Calculations on AlRu2Ti (P4/mmm) with DFT-LDA (remark: without LO-TO splitting) yield a highest phonon wavenumber at q = 0 (without LO–TO splitting) of 374 cm⁻¹.
With PET-OMat-S (machine-learned potential), we obtain for ScCuSTe (Pmm2) (-1% uniaxial strain along [001]) (remark: without LO-TO splitting) a highest phonon wavenumber at q = 0 (without LO–TO splitting) of 374 cm⁻¹.
With DFT-LDA, we obtain for hcp In (remark: without LO-TO splitting) a highest phonon wavenumber at q = 0 (without LO–TO splitting) of 110 cm⁻¹.
Calculations on NaBiZr2O6 (P4mm) with MACE-MPA-0+D3(BJ) (machine-learned potential) (remark: without LO-TO splitting) yield a highest phonon wavenumber at q = 0 (without LO–TO splitting) of 748 cm⁻¹.
With DFT (PBE), we obtain for BaTe2 (I4/mcm) (remark: without LO-TO splitting) a highest phonon wavenumber at q = 0 (without LO–TO splitting) of 167 cm⁻¹.
With DFT (PBEsol), we obtain for In3AlN4 (Cm) (remark: without LO-TO splitting) a highest phonon wavenumber at q = 0 (without LO–TO splitting) of 630 cm⁻¹.
Calculations on Ni6SbS2 (I4mm) with MACE-MPA-0 (machine-learned potential) (remark: without LO-TO splitting) yield a highest phonon wavenumber at q = 0 (without LO–TO splitting) of 389 cm⁻¹.
Calculations on alpha-KHF2 (I4/mcm) (+1.5% uniaxial strain along [100]) with DFT (PBE) (remark: doubtful; without LO-TO splitting) yield a highest phonon wavenumber at q = 0 (without LO–TO splitting) of 1510 cm⁻¹. Measurements on unstrained KHF2 (I4/mcm) find a highest zone-centre phonon of 1450 cm⁻¹ (infrared absorption between 90 and 293 K).